Calculated properties

With PBE0@PBE, we obtain for Mo2S3Se [P3m1, trigonal] a calculated E_g of 1.82 eV. As measured, Mo2S3Se (alloy, P63/mmc) has an optical gap of 1.79 eV (1 layer, photoluminescence). With r²SCAN, we obtain for In4PAs3 [Pc, monoclinic] a calculated E_g of 0.54 eV. Calculations on an ultrathin sheet of Zr2Hf3S10 (uniaxial Δa/a_0 = +1.5%, with a the shortest lattice vector) with GGA-PBEsol yield a calculated E_g of 1.07 eV. With PBE0@PBE, we obtain for ZnMgO2 [R-3m, rhombohedral] (+2.4% strain applied along the [0001] axis) a calculated E_g of 4.70 eV. Measurements on Mg0.5Zn0.5O (alloy) find a band gap of 4.5 eV (film, metastable solid solution). Calculations on V2Tl4O7 [P-3m1, trigonal] (+2% uniaxial deformation along [1-100], cell otherwise fixed) with GGA-PBE yield a calculated E_g of 2.61 eV. Calculations on Tl2TeCl6 [Fm-3m] (+2% uniaxial strain along [001]) with PBE0@PBE yield a calculated E_g of 3.66 eV. With GGA-PBE, we obtain for AlGaInAs3 [Cm, monoclinic] a calculated E_g of 0.17 eV. With GW (G0W0 from PBE), we obtain for 2H-SnS2 (ε_biax = +2.4% in the (0001) plane, all other strains zero) a calculated E_g of 1.89 eV. Measurements on SnS2 (P-3m1) find a band gap of 2.28 eV (single crystal, p-type, halogen-free vapor transport, 5% excess sulfur). Calculations on CaMg4Y [P-6m2] (+1.6% biaxial strain in the (0001) plane) with WC yield a calculated E_g of 0.00 eV. Calculations on HfZrTiSiO8 [I-4m2] with HSE03 yield a calculated E_g of 5.09 eV. With GGA-PBEsol, we obtain for AlSb [Pa-3] (remark: doubtful: the gap is so narrow that the bands may be crossed or inverted) a calculated E_g of 0.03 eV. Experiment gives AlSb (F-43m) a band gap of 1.62 eV (300 K). With GGA-PBE, we obtain for Ba2F2ClI [P4mm, tetragonal] (-1% strain applied along the [110] axis) a calculated E_g of 4.43 eV. Calculations on TiLa3O6 [P-62m, hexagonal] with HSEsol yield a calculated E_g of 0.00 eV. With GLLB-SC, we obtain for TiPbSr2O6 [P4mm, tetragonal] (+1% strain applied along the [100] axis) a calculated E_g of 2.19 eV. With WC, we obtain for Rh2NiCu2 [Immm] a calculated E_g of 0.00 eV. Calculations on AlGa2ScO6 [R3, rhombohedral] with HSE yield a calculated E_g of 5.95 eV. With vdW-DF-C09, we obtain for MoSSe [P-6m2, hexagonal] (ε_biax = +3% in the (0001) plane, all other strains zero) a calculated E_g of 0.20 eV. Measurements on MoSSe (Janus 1H monolayer, P3m1) find an optical gap of 1.75 eV (monolayer, 77 K, photoluminescence). Calculations on Zn3Mg2O5 [R3m, rhombohedral] with GGA-PBE yield a calculated E_g of 1.20 eV. Measurements on Zn0.6Mg0.4O (alloy, wurtzite, P63mc) find an optical gap of 4.35 eV (film, 298 K, direct-gap plot, excitonic edge, barrier layer, optical transmittance). With vdW-DF-C09, we obtain for Mo4S3Se5 [Pm, monoclinic] a calculated E_g of 0.72 eV. With r2SCANh, we obtain for Ag2InGaO4 [P2/m] a calculated E_g of 1.55 eV. With HSE06@PBE, we obtain for calcite LuBO3 (-2% (0001) biaxial strain) a calculated E_g of 6.92 eV. Calculations on NiMnInAl [P4/mmm, tetragonal] (+1% (001) biaxial strain) with WC yield a calculated E_g of 0.00 eV. With r2SCAN+rVV10, we obtain for CuMg2GeO4 [Cm, monoclinic] (-1.5% strain applied along the [001] axis) a calculated E_g of 0.00 eV. With HSE06@PBE, we obtain for hexagonal WO3 [P6/mmm, hexagonal] a calculated E_g of 2.18 eV. When WO3 (hexagonal, P6/mmm) is measured, the band gap is 2.74 eV (nanostructure, UV-vis diffuse reflectance). With GGA-PBEsol, we obtain for Mg7SSe6 [Imm2] a calculated E_g of 2.52 eV. Calculations on Sn3GaHf5 [P63/mcm, hexagonal] (-1.5% uniaxial deformation along [1-100], cell otherwise fixed) with r²SCAN yield a calculated E_g of 0.00 eV. With GGA-PBEsol, we obtain for SrPbZrRuO6 [Pmmm] a calculated E_g of 0.00 eV. Calculations on Ba2ZrTiO6 [P4/mmm] (+1% biaxial strain in the (100) plane) with GLLB-SC yield a calculated E_g of 3.80 eV. When unstrained Ba2ZrTiO6 (alloy, Pm-3m) is measured, the band gap is 3.3 eV (diffuse reflectance). With LAK, we obtain for Ga2InBN4 [Pm, monoclinic] a calculated E_g of 1.87 eV. With rSCAN, we obtain for ZrHfBr4Cl4 [P2, monoclinic] (+3% strain applied along the [100] axis) a calculated E_g of 3.15 eV. Calculations on Pb5SnS4Se2 [C2/m] (+3% uniaxial strain along [010]) with GGA-PBE (remark: doubtful: the gap is so narrow that the bands may be crossed or inverted) yield a calculated E_g of 0.12 eV. With SCAN, we obtain for chalcopyrite InCuSe2 (+1% (001) biaxial strain) a calculated E_g of 0.00 eV. In experiments on unstrained InCuSe2 (I-42d), the band gap is 1.04 eV (298 K).